Computed values

Task: estimate the HSE06 result for IrPt3Si8 (Pm-3m).
Answer: computed band gap 0.00 eV

Task: estimate the r2SCAN result for SrBaNI (#164) (remark: doubtful: two programs disagree under PBEsol).
Answer: mean lattice thermal conductivity at 300 K 1.584 W/(m K), lattice thermal conductivity along the c axis at 300 K 1.120 W/(m K) and mean lattice thermal conductivity at 300 K with a single isotope of each element 1.585 W/(m K)

Task: estimate the OFR2 result for Ba2Zn (#139).
Answer: formation energy -0.14 eV/atom

Q: What does r2SCAN give for IrCu2 (Immm)?
A: The density of states within about 0.2 eV of the Fermi level is 0.610 states/eV per atom, the mean Fermi velocity is 5.138 10⁵ m/s, the Drude plasma energy (mean over directions) is 6.296 eV and the resistivity times mean free path, ρλ (mean over directions) is 7.785 10⁻¹⁶ Ω m².

Task: estimate the r2SCAN result for BaAu2AgZn2 (#164).
Answer: resistivity from phonons at 300 K (in the basal plane) 11.52 μΩ cm, resistivity from phonons at 300 K (along c) 58.48 μΩ cm, electron-phonon coupling constant λ 0.299 and electrons' mean free path at 300 K 12.39 nm

Task: estimate the TM result for Al4BN5 (#160).
Answer: computed band gap 2.95 eV

Q: What does mBEEF give for Ba2ZrSnO6 (I4/m)?
A: The formation energy is -3.06 eV/atom.

Task: estimate the DD-RSH-CAM result for zirconium molybdate (#31) (uniaxial strain ∥ [001]: +1%).
Answer: computed smallest direct gap 6.577 eV

Q: What does PET-OMat-S (machine-learned potential) give for Y2Hf3TiIr4 (C222)?
A: The shear modulus (Hill average) is 31.05 GPa, the Young's modulus (Hill average) is 86.58 GPa, the highest zone-centre vibration of the computed cell is 264.7 cm⁻¹, the energy of mixing from YTi2Ir2 and YHf2Ir2 in the I4/mmm structure is 10.94 meV/atom, the Poisson's ratio (Hill average) is 0.394 and the longitudinal speed of sound in a polycrystal is 3.857 km/s.

Task: estimate the r2SCAN result for AlGe2Sb (#122) (in the unit cell of GaGe2Sb).
Answer: mean distance to the nearest neighbour 2.527 Å and mean distance from the Al site to its 4 nearest neighbours 2.485 Å

Q: What does r2SCAN give for ordered Ge0.8Sn0.2 (#160)?
A: The density is 5.381 g/cm³, the mean distance to the nearest neighbour is 2.495 Å, the lattice constant a is 4.149 Å, the lattice constant c is 50.83 Å and the mean distance from the Sn site to its 4 nearest neighbours is 2.602 Å.

Q: What does PBEsol give for Sr2Fe2OS2Cl2 (I4/mmm) (-1% uniaxial strain along [001])?
A: The lowest optical phonon at the zone centre (negative if imaginary) is -48.70 cm⁻¹.

Task: estimate the HSE06 result for Rh2CuAl4 (#123).
Answer: computed band gap 0.00 eV

Experiment gives ZrS (P4/nmm) a = 3.55, c = 6.31 Å (diffraction).
Task: estimate the r2SCAN result for ZrS (P4/nmm).
Answer: lattice constant a 3.593 Å, lattice constant c 5.574 Å, density 5.689 g/cm³, mean distance to the nearest neighbour 2.622 Å and mean distance from S to its 6 nearest neighbours 2.677 Å

Q: What does r2SCAN give for MgZn2PBr3 (#6)?
A: The mean distance from the Mg site to its 4 nearest neighbours is 2.540 Å.

Task: estimate the HSE06 result for V5W3 (Cmmm) (remark: doubtful: it includes the strain energy of another functional's geometry).
Answer: formation energy -0.06 eV/atom